* Hf3PtN (Cmcm): HSE06 calculated E_gap 0.0 eV
* Sr6YAl(BO3)6 (R-3): r2SCANh calculated E_gap 6.7 eV
* Li3CuS2 (Ibam, orthorhombic): HSE06 calculated E_gap 3.1 eV
* LiAlTe2 (I-42d): r²SCAN calculated E_gap 2.8 eV
* AgCuCdSiSe4 (Pc): HSE06 calculated E_gap 1.5 eV
* Zn2InGaO5 (P6_3/mmc, hexagonal): r²SCAN calculated E_gap 1.8 eV; vs measured: band gap = 3.16 eV (powder, diffuse reflectance)
* NaYSe2 (R-3m, rhombohedral): DD-r2SCANH with spin-orbit coupling calculated E_gap 3.2 eV
* PTeSe3 (P2_1/m, monoclinic): r2SCAN+rVV10 calculated E_gap 0.0 eV
* Na4NiSb2O8 (P2_1/c, monoclinic): r2SCAN+U calculated E_gap 2.4 eV
* K2CdGeS4 (I-42m): HSE06 calculated E_gap 3.7 eV
* TbBr (R-3m, rhombohedral): optB86b-vdW (remark: 4f levels left out) calculated E_gap 0.4 eV
* La3AlS6 (Cmc2_1, orthorhombic): HSE06 calculated E_gap 3.1 eV
* SrWN3 (C2/m): DD-r2SCANH with spin-orbit coupling calculated E_gap 2.4 eV
* Ag2SnTeS2 (Cmc2_1, orthorhombic): an optimally tuned hybrid with spin-orbit coupling calculated E_gap 1.3 eV
* Pb2OF2 (P4_2/nmc, tetragonal): HSE06 calculated E_gap 3.8 eV
* Hg2GeF6 (R3m, rhombohedral): HSE06 with spin-orbit coupling calculated E_gap 2.7 eV